Calculated properties

MgHf2ZrC2N2 in I4/mmm was studied in r²SCAN, where its volume equals 12.0 Å³/atom. Within HSE06, AlVO₃ in R3c, no. 161 is found to have a volume of 9.3 Å³/atom. Pd₅AuSn₂ in P4/mmm, no. 123 was studied in PBEsol, where its volume equals 16.0 Å³/atom. Within r2SCAN+U, ZnMo₂O₄ in C2/c, no. 15 is found to have a volume of 12.2 Å³/atom. BeTiN₂ in P6₃mc, no. 186 was studied in r²SCAN, where its volume equals 8.9 Å³/atom. Within r2SCAN+U, FeAl₈Mo₇O₂₄ in Pm, no. 6 is found to have a volume of 11.9 Å³/atom. CsSc₁₅In₁₂Hf₃Se₃₆ in P2/m, no. 10 (NM calculation) was studied in r2SCAN+rVV10, where its volume equals 27.7 Å³/atom. Sc3V13C14 in R32 was studied in r²SCAN, where its volume equals 10.1 Å³/atom. Within r²SCAN, CsRb5BaBi4Zr4O18 in P2/m is found to have a volume of 18.6 Å³/atom. Within HSEsol, CsPb₂₆Se₂₆F in R3m, no. 160 is found to have a volume of 28.4 Å³/atom. Al₅O₆(AsO₄) in Pmn2₁, no. 31 was studied in r²SCAN, where its volume equals 11.6 Å³/atom. MgAlSbSe in R3m was studied in r2SCAN+rVV10, where its volume equals 27.9 Å³/atom. Within r²SCAN, L12 TiIr₃ is found to have a volume of 14.3 Å³/atom. In experiments on it, the volume is 14.21 Å³/atom (diffraction). Within r²SCAN, CaBeO₂ in P3₁21, no. 152 is found to have a volume of 10.5 Å³/atom. Cd₃ZnBe₂S₆ in I4̄2d, no. 122 was studied in r2SCAN+rVV10, where its volume equals 19.9 Å³/atom. CoAl₂VO₆ in R3, no. 146 was studied in r²SCAN, where its volume equals 9.2 Å³/atom. MgAl₂GeN₄ in I4̄2m, no. 121 was studied in r²SCAN, where its volume equals 11.0 Å³/atom. Within r²SCAN, LaYRu₄Si₄ in P4/mmm, no. 123 is found to have a volume of 17.2 Å³/atom. HfCd in P-3m1 was studied in r²SCAN, where its volume equals 22.0 Å³/atom. Ba₄C₇ in I4̄2d, no. 122 was studied in r2SCAN+rVV10, where its volume equals 21.1 Å³/atom. Sc₂ThN₃ in P3̄m1, no. 164 was studied in r²SCAN, where its volume equals 13.3 Å³/atom. Within r2SCAN+rVV10, NaTeO₃F in P2₁/c, no. 14 is found to have a volume of 13.6 Å³/atom. BaHgSe in P4/nmm, no. 129 was studied in r2SCAN+rVV10, where its volume equals 32.3 Å³/atom. Within r²SCAN, Ti₅Mo₂Zn₂C₆ in R3m, no. 160 is found to have a volume of 11.3 Å³/atom.